First-principles data

Experimentally, Os2La (Fd-3m) has a volume of 19.29 Å³/atom (diffraction). With PBE, we obtain for C15 Os2La an average volume per atom of 19.4 Å^3/atom.
With r2SCAN+rVV10, we obtain for FeOHCl (P6_3mc) a theoretical density of 3.54 g/cc, an energy relative to the most stable decomposition products of 47 meV atom⁻¹ and a cohesive energy of the solid of 4.02 eV per atom.
Calculations on Ni3CuO4 (Cmmm) with r2SCAN yield a bulk modulus B of 200 GPa.
Calculations on Fe2Na4O5 (C2/m) with r2SCAN yield a ΔEf of -1.58 eV per atom.
With PBE, we obtain for WNb4Si3 (I4/mcm) a theoretical VBM–CBM gap of 0.00 eV.
With r2SCAN, we obtain for LuZnAlGe2 (P3m1) an average volume per atom of 19.8 Å^3/atom.
Calculations on MgCsAsO4 (P2_1/c) with G0W0 with the Bethe-Salpeter equation (from r2SCAN) yield a theoretical optical bandgap at the G0W0/BSE level of 6.14 eV, a lowest G₀W₀-BSE excitation energy at Q = 0 of 6.21 eV and a theoretical excitonic binding energy entering the optical bandgap of 1.16 eV.
With HSE06, we obtain for TaBiRa2O6 (R3) a theoretical smallest direct gap of 5.29 eV, a theoretical density of 8.56 g/cc and an energy relative to the most stable decomposition products of 79 meV atom⁻¹.
With r2SCAN, we obtain for TaZrN3 (P6_3mc) an average volume per atom of 12.7 Å^3/atom.
Calculations on Li2OsIr3 (P63/mmc) with r2SCAN yield a ΔEf of -0.06 eV per atom.
With r2SCAN+rVV10, we obtain for CsIO2 (Amm2) a theoretical density of 5.15 g/cc and a cohesive energy of the solid of 2.93 eV per atom.
Calculations on Pd4RbAs2 (Cmcm) with a learned potential, which relaxed it where DFT didn't yield a MLIP-relaxed volume of 20.14 Å^3/atom, a formation energy from geometry optimization with a machine learning interatomic potential alone of -0.391 eV per atom and a MLIP hull distance at the MLIP-optimized geometry of 63 meV atom⁻¹.
With optB86b-vdW, we obtain for Ti2Ca2O5Cl2 (I4/mmm) a theoretical VBM–CBM gap of 2.07 eV.
Calculations on Heusler AlTaCo2 (compare: mixture) with PBEsol against the same mixture yield a PBEsol decomposition energy ΔE_decomp (compound minus competing-phase mixture) of -72 meV atom⁻¹.
With r2SCAN+rVV10, we obtain for ThMnSe3 (Cmcm) a maximum on-site magnetic moment of 4.29 Bohr magnetons, a magnetization of 0.00 T and a magnetic energy difference ΔE = E_other − EFM (lowest-energy other order) of -33 meV per magnetic atom.
With r2SCAN+U, we obtain for Fe2Ba2CsF11 (I4/mmm) a theoretical density of 4.33 g/cc and an energy relative to the most stable decomposition products of -6 meV atom⁻¹.
Calculations on Fe2Ni3ZnO8 (R-3m) with r2SCAN yield a theoretical density of 5.72 g/cc, an energy relative to the most stable decomposition products of 44 meV atom⁻¹, a cohesive energy of the solid of 4.78 eV per atom and a density of states at the Fermi level of 0.27 per eV per atom.
Calculations on Y3BO6 (Cmc2_1) with a learned potential yield an energy above this phase of the lowest-lying other polymorph found by crystal structure prediction (both optimised with a machine-learned force field) of 7 meV atom⁻¹.
With r2SCAN, we obtain for Au2CaSrGe2 (P-6m2) a shear modulus of elasticity of 38 GPa and a modulus of elasticity in tension of 95 GPa.
With r2SCAN+rVV10, we obtain for La2O2Br (R-3m) a theoretical smallest direct gap of 0.51 eV.
Calculations on Sr2BiI (R-3m) with HSE06 yield a theoretical smallest direct gap of 1.56 eV.
With PBE, we obtain for Ca2Pd9B6 (P6/mmm) a theoretical density of 7.29 g/cc, an energy relative to the most stable decomposition products of 166 meV atom⁻¹, a cohesive energy of the solid of 4.68 eV per atom and a density of states at the Fermi level of 0.26 per eV per atom.
Calculations on AlZnCsAs2 (I-4m2) with r2SCAN+rVV10 yield a theoretical density of 4.87 g/cc, an energy relative to the most stable decomposition products of -59 meV atom⁻¹ and a cohesive energy of the solid of 3.11 eV per atom.
Calculations on Fe4Sr2Ba2O9 (P4/mmm) with r2SCAN yield a ΔEf of -2.28 eV per atom.
Calculations on Gd2VO8As (I-4m2) with r2SCAN yield a ΔEf of -2.91 eV per atom.
With r2SCAN, on the structure from HSE06, we obtain for Li2BeP4O12 (P-421c) a r2SCAN electronic dielectric constant ε∞ of 2.38.
Calculations on CuPO3 (R32) with PBE yield a ΔEf of -1.53 eV per atom.
Calculations on VMg2B6 (R-3m) with r2SCAN yield a maximum on-site magnetic moment of 1.60 Bohr magnetons, a magnetization of 0.00 T, a spin polarization ratio at the Fermi energy (absolute value) of 0.0 % and a magnetic energy difference ΔE = E_other − EFM (lowest-energy other order) of -68 meV per magnetic atom.
Calculations on HgAl2O4 (Pnnm) with r2SCAN yield a ΔEf of -2.48 eV per atom.
Calculations on Zr3C2N (P6_3/mmc) with r2SCAN yield a ΔEf of -1.25 eV per atom.
In the lab, Bi2FeGd6 (P-62m) shows a volume of 28.46 Å³/atom (250 K, diffraction). With r2SCAN+rVV10, we obtain for Bi2FeGd6 (P-62m) an average volume per atom of 28.6 Å^3/atom.
With rev-vdW-DF2, we obtain for LuOCl (P4/nmm) an average volume per atom of 16.0 Å^3/atom.